1. cubic aluminium arsenide, ε_[001] = +1.2%, uniaxial: PBE (remark: without LO-TO splitting) highest zone-center phonon 345 cm⁻¹; vs experimental value: unstrained AlAs (zinc blende, F-43m): highest zone-centre phonon 363 cm⁻¹ (Raman)
2. SnC [P63mc]: PBEsol (remark: without LO-TO splitting) highest zone-center phonon 646 cm⁻¹
3. rhombohedral ordered GaP0.5As0.5 [R3m], using the In2PAs cell parameters: GFN1-xTB (tight binding) (remark: without LO-TO splitting) highest zone-center phonon 235 cm⁻¹
4. hexagonal ordered W0.5Mo0.5Te2 [P-6m2]: rev-vdW-DF2 (remark: without LO-TO splitting) highest zone-center phonon 282 cm⁻¹
5. D022 niobium trialuminide [I4/mmm], ε_[001] = +2.4%, uniaxial: SevenNet-0 (machine-learned potential) (remark: without LO-TO splitting) highest zone-center phonon 321 cm⁻¹
6. hexagonal AuCl (aurous chloride) [P6_3/mmc]: PBE (remark: without LO-TO splitting) highest zone-center phonon 82 cm⁻¹
7. rutile TiO2 [P42/mnm], +1.2% biaxial strain in the (001) plane: PBEsol (remark: without LO-TO splitting) highest zone-center phonon 773 cm⁻¹; vs experimental value: unstrained TiO2 (rutile, P42/mnm): highest zone-centre phonon 826 cm⁻¹ (Raman)
8. cubic ThC (thorium(IV) carbide) [Fm-3m], using the ThN cell parameters: rVV10 (remark: without LO-TO splitting) highest zone-center phonon 277 cm⁻¹
9. trigonal ZnHgCdSe3 [P3m1]: MACE-MPA-0 (machine-learned potential) (remark: without LO-TO splitting) highest zone-center phonon 199 cm⁻¹
10. layered rock-salt sodium indate, using the CuInO2 cell parameters: PBE (remark: without LO-TO splitting) highest zone-center phonon 727 cm⁻¹
11. cubic Zn3Au [Pm-3m]: PBE (remark: without LO-TO splitting) highest zone-center phonon 166 cm⁻¹
12. CdZnTe2 [R3m]: PBE (remark: without LO-TO splitting) highest zone-center phonon 164 cm⁻¹
13. tetragonal TaScMg2O6 [P4/mmm]: PBEsol (remark: without LO-TO splitting) highest zone-center phonon 836 cm⁻¹
14. wurtzite indium monophosphide: PBE (remark: without LO-TO splitting) highest zone-center phonon 315 cm⁻¹; vs experimental value: InP (zincblende, F-43m): highest zone-centre phonon 308.2 cm⁻¹ (4.2 K, quoted from earlier work)
15. monoclinic Cu7Ni [C2/m]: EAM (force field) (remark: without LO-TO splitting) highest zone-center phonon 263 cm⁻¹
16. monoclinic ordered NiGe0.25Si0.75 [P2_1]: PET-OMat-S (machine-learned potential) (remark: doubtful: it relaxed to a cell whose proportions differ from the given one's by over 8%; without LO-TO splitting) highest zone-center phonon 398 cm⁻¹